When O$_2$Si (#122) is calculated with r2SCAN+D3(BJ) (remark: without LO-TO splitting), the highest optical phonon frequency at Γ is 1121 cm⁻¹. When O2Si (P42/mnm) is measured, the highest zone-centre phonon is 966.2 cm⁻¹ (Raman).
When C$_3$NbV$_2$ (#164) is calculated with MACE-MPA-0 (machine-learned potential) (remark: without LO-TO splitting), the highest optical phonon frequency at Γ is 623 cm⁻¹.
When SrPbTi2O6 (P4/mmm) (+2.25% biaxial strain in the (001) plane, other dimensions held) is calculated with PET-MAD-S 1.6 (machine-learned potential) (remark: without LO-TO splitting), the highest optical phonon frequency at Γ is 696 cm⁻¹.
We ran r²SCAN on ordered Cd$_{0.5}$Hg$_{0.5}$Se$_{0.5}$Te$_{0.5}$ (#156) (remark: without LO-TO splitting) and found that its highest optical phonon frequency at Γ is 172 cm⁻¹.
We ran GGA-PBEsol on GeO$_6$Ti$_2$ (#5) (remark: without LO-TO splitting) and found that its highest optical phonon frequency at Γ is 953 cm⁻¹.
We ran GGA-PBEsol on δ-WN (P-6m2) (+5.4% shear strain between [11-20] and [0001]) (remark: without LO-TO splitting) and found that its highest optical phonon frequency at Γ is 551 cm⁻¹.
When BaCaHf2O6 (P4/mmm) is calculated with GGA-PBEsol (remark: without LO-TO splitting), the highest optical phonon frequency at Γ is 817 cm⁻¹.
When Cl$_6$TeTl$_2$ (#225) (-2% uniaxial strain along [001]) is calculated with LDA (remark: without LO-TO splitting), the highest optical phonon frequency at Γ is 312 cm⁻¹.
When rock-salt BrK (#225) is calculated with r²SCAN (remark: without LO-TO splitting), the highest optical phonon frequency at Γ is 117 cm⁻¹. As measured, BrK (Fm-3m) has a highest zone-centre phonon of 115 cm⁻¹ (film, far-infrared transmission).
We ran GGA-PBE on Ga2PAs (P3m1) (remark: without LO-TO splitting) and found that its highest optical phonon frequency at Γ is 336 cm⁻¹.
When tetragonal perovskite BaO$_3$Ti (-2% uniaxial strain along [100]) is calculated with rigid-ion Morse (force field) (remark: doubtful; without LO-TO splitting), the highest optical phonon frequency at Γ is 660 cm⁻¹. When unstrained BaO3Ti (P4mm) is measured, the highest zone-centre phonon is 519 cm⁻¹ (polycrystal, Raman).
We ran MACE-MPA-0 (machine-learned potential) on CN$_2$Sr (#166) (on the lattice of CaCN2) (remark: without LO-TO splitting) and found that its highest optical phonon frequency at Γ is 2098 cm⁻¹.
We ran SevenNet-0 (machine-learned potential) on AuNiSe$_2$ (#38) (remark: without LO-TO splitting) and found that its highest optical phonon frequency at Γ is 256 cm⁻¹.
When ordered Cd$_{0.25}$Zn$_{0.75}$S$_{0.5}$Se$_{0.5}$ (#160) is calculated with GGA-PBEsol (remark: without LO-TO splitting), the highest optical phonon frequency at Γ is 331 cm⁻¹.
We ran Tersoff (force field) on GeSi$_2$ (#164) (-1.2% uniaxial strain along [1-100]) (remark: without LO-TO splitting) and found that its highest optical phonon frequency at Γ is 521 cm⁻¹.
We ran CHGNet 0.3.0 (machine-learned potential) on Al$_2$GaO$_6$Sc (#146) (remark: without LO-TO splitting) and found that its highest optical phonon frequency at Γ is 657 cm⁻¹.
We ran GGA-PBE on SrCeO3 (P3m1) (-3% biaxial strain in the (0001) plane, other dimensions held) (remark: without LO-TO splitting) and found that its highest optical phonon frequency at Γ is 512 cm⁻¹.
We ran GGA-PBEsol on Hf$_2$O$_6$Ti (#71) (remark: without LO-TO splitting) and found that its highest optical phonon frequency at Γ is 666 cm⁻¹.
When LaH3 (Fm-3m) (+1% uniaxial strain along [110], other dimensions held) is calculated with MACE-MPA-0 (machine-learned potential) (remark: without LO-TO splitting), the highest optical phonon frequency at Γ is 960 cm⁻¹.
When ordered Cd$_{0.25}$Hg$_{0.75}$S$_{0.25}$Te$_{0.75}$ (#25) (+2.25% uniaxial strain along [100], other dimensions held) is calculated with GGA-PBE (remark: without LO-TO splitting), the highest optical phonon frequency at Γ is 209 cm⁻¹.
When O$_6$SnSr$_2$Zr (#25) is calculated with rigid-ion Morse (force field) (remark: doubtful; without LO-TO splitting), the highest optical phonon frequency at Γ is 917 cm⁻¹.
We ran GGA-PBEsol on α-PbO2-type O$_2$Sn (remark: without LO-TO splitting) and found that its highest optical phonon frequency at Γ is 713 cm⁻¹. When O2Sn (rutile, P42/mnm) is measured, the highest zone-centre phonon is 776 cm⁻¹ (single crystal, B2g, Raman).
When Y2RhZn (P4/mmm) (+3% biaxial strain in the (001) plane, other dimensions held) is calculated with GGA-PBE (remark: without LO-TO splitting), the highest optical phonon frequency at Γ is 173 cm⁻¹.
When As$_2$Ga$_2$InSb (#44) is calculated with LDA (remark: without LO-TO splitting), the highest optical phonon frequency at Γ is 264 cm⁻¹.